{"compound": "tetragonal Mg4RhNi", "space_group": "P4/mmm, No. 123", "system": "neutral nickel vacancy (V_{Ni}), 24-atom cell, μi = μi(pure element)", "method": "MACE-MPA-0 (machine-learned potential)", "defect formation energy [eV]": 0.74}
{"compound": "ScRuPtSn", "space_group": "I-4m2", "system": "(100) surface, 8.6 Å film", "method": "vdW-DF3-opt1", "calculated band gap [eV]": 0.00}
{"compound": "tetragonal CaSc2Pd2(100) surface", "space_group": "P4/mbm, No. 127", "system": "film 7.8 angstroms in thickness", "method": "r2SCAN", "work function [eV]": 3.53}
{"compound": "tetragonal LaYCd6", "space_group": "P4/mmm, No. 123", "method": "r²SCAN+D3(BJ)", "volume [Å³/atom]": 23.3}
{"compound": "2H-WS2", "space_group": "P63/mmc", "system": "Cd substituting for W, 1 in 8", "method": "LDA", "remark": "doubtful", "net spin moment of the cell [μB]": 0.165, "largest spin moment on one atom [μB]": 0.017}
{"compound": "omega-Ti(10-11) surface", "system": "film 6.8 angstroms in thickness", "method": "HSE06", "work function [eV]": 4.10, "lab value": "Ti (hcp, P63/mmc): work function = 4.33 eV"}
{"compound": "ilmenite SnTiO3", "system": "two-dimensional crystal, 2-layer slab", "method": "HSE06", "calculated band gap [eV]": 2.21, "lab value": "bulk SnTiO3 (R-3): band gap = 1.82 eV (powder, diffuse reflectance)"}
{"compound": "tetragonal LaZrPd2(110) surface", "space_group": "P4/mmm, No. 123", "system": "film 7.1 angstroms in thickness", "method": "PBEsol", "remark": "doubtful", "density of states within about 0.2 eV of the Fermi level [states/eV per atom]": 0.798}